{"formula": "NbNS4", "sg": "P-1", "xc": "vdW-DF-cx", "computed VBM–CBM gap [eV]": 0.7}
{"formula": "rhombohedral SnSb2Te4", "sg": "R-3m, no. 166", "xc": "evGW0", "computed VBM–CBM gap [eV]": 0.4}
{"formula": "orthorhombic Cs2Pd2TeSe4", "sg": "Fmmm, no. 69", "xc": "HSE06 hybrid DFT", "computed VBM–CBM gap [eV]": 1.1}
{"formula": "tetragonal TlCrF3", "sg": "I4/mcm, no. 140", "xc": "r²SCANh", "computed VBM–CBM gap [eV]": 2.0}
{"formula": "triclinic LiV4O5", "sg": "P-1, no. 2", "xc": "r2SCAN meta-GGA", "computed VBM–CBM gap [eV]": 0.0}
{"formula": "hexagonal ZrNiAl", "sg": "P-62m, no. 189", "xc": "r2SCAN meta-GGA", "computed VBM–CBM gap [eV]": 0.0}
{"formula": "trigonal GeSi2O6", "sg": "P3_2, no. 145", "xc": "HSE06 hybrid DFT", "computed VBM–CBM gap [eV]": 6.5}
{"formula": "trigonal Cr3TeI3Br4", "sg": "P3m1, no. 156", "xc": "r²SCAN+rVV10", "computed VBM–CBM gap [eV]": 1.2}
{"formula": "ThOSe", "sg": "P4/nmm", "xc": "HSE06 hybrid DFT", "computed VBM–CBM gap [eV]": 1.6, "measured": "band gap 1.65 eV (single crystal, single-crystal optical absorption)"}
{"formula": "triclinic scandium orthotantalate (ScTaO4)", "sg": "P-1, no. 2", "xc": "r2SCAN meta-GGA", "computed VBM–CBM gap [eV]": 4.0}
{"formula": "brannerite-type zinc metavanadate", "xc": "HSE06 hybrid DFT", "computed VBM–CBM gap [eV]": 3.8, "measured": "band gap 2.09 eV (powder, diffuse reflectance)"}
{"formula": "Ba3IrBr3", "sg": "Pm-3m", "xc": "HSE06 with spin-orbit coupling", "computed VBM–CBM gap [eV]": 1.1}
{"formula": "olivine-type lithium lutetium orthosilicate", "xc": "HSE06 hybrid DFT", "computed VBM–CBM gap [eV]": 6.6}
{"formula": "monoclinic La2NiCoO6", "sg": "P2_1/c, no. 14", "xc": "HSE06 hybrid DFT", "computed VBM–CBM gap [eV]": 1.7}
{"formula": "orthorhombic SiHCl3", "sg": "Pnma, no. 62", "case": "start: r²SCAN", "xc": "GW (G0W0@r²SCAN)", "computed VBM–CBM gap [eV]": 9.8}
{"formula": "rhombohedral NaBiTc2O6", "sg": "R3, no. 146", "xc": "HSE06 hybrid DFT", "computed VBM–CBM gap [eV]": 2.1}
{"formula": "Lu2ZrWO8", "sg": "I-42m", "xc": "HSE06 hybrid DFT", "computed VBM–CBM gap [eV]": 4.4}
{"formula": "TiCrH4", "sg": "P4/mmm", "xc": "HSE06 hybrid DFT", "computed VBM–CBM gap [eV]": 0.0}
{"formula": "tetragonal CsAgBr2", "sg": "P4/nmm, no. 129", "xc": "HSE06 hybrid DFT", "computed VBM–CBM gap [eV]": 3.0}
{"formula": "tetragonal CuZn2InS4", "sg": "P-4m2, no. 115", "xc": "HSE06 hybrid DFT", "computed VBM–CBM gap [eV]": 0.7}
{"formula": "hexagonal Pd3Pt3In2Ge", "sg": "P-62m, no. 189", "xc": "r2SCAN meta-GGA", "computed VBM–CBM gap [eV]": 0.0}
{"formula": "tetragonal LaMn2As2", "sg": "I4/mmm, no. 139", "xc": "r2SCAN meta-GGA", "computed VBM–CBM gap [eV]": 0.0}
{"formula": "cubic LiWIr2", "sg": "Fm-3m, no. 225", "xc": "r2SCAN meta-GGA", "computed VBM–CBM gap [eV]": 0.0}
{"formula": "CsRbLu2O4", "sg": "P63/mmc", "xc": "HSE06 hybrid DFT", "computed VBM–CBM gap [eV]": 4.3}
{"formula": "CdCl2-type cobalt dichloride", "xc": "r²SCAN+U", "computed VBM–CBM gap [eV]": 3.2, "measured": "optical gap 3.35 eV (single crystal, charge-transfer absorption edge)"}
{"formula": "monoclinic Ir3Sb2Te4", "sg": "P2_1/c, no. 14", "xc": "r²SCAN+rVV10", "computed VBM–CBM gap [eV]": 0.0}
{"formula": "KBaAsO4", "sg": "Pnma", "xc": "GW (G0W0@r²SCAN)", "computed VBM–CBM gap [eV]": 7.2}
{"formula": "orthorhombic NaIn4Br5", "sg": "Cmcm, no. 63", "xc": "HSE06 hybrid DFT", "computed VBM–CBM gap [eV]": 1.1}
{"formula": "orthorhombic CaBi2Te4", "sg": "Pnma, no. 62", "xc": "r²SCAN+rVV10", "computed VBM–CBM gap [eV]": 1.1}
{"formula": "orthorhombic SrAuIn", "sg": "Pnma, no. 62", "xc": "GGA-PBE", "computed VBM–CBM gap [eV]": 0.0}
{"formula": "monoclinic RbTaO2(SeO4)", "sg": "P2_1/m, no. 11", "xc": "r2SCAN meta-GGA", "computed VBM–CBM gap [eV]": 3.9}
{"formula": "rhombohedral Y2CSe", "sg": "R-3m, no. 166", "xc": "r2SCAN meta-GGA", "computed VBM–CBM gap [eV]": 0.1}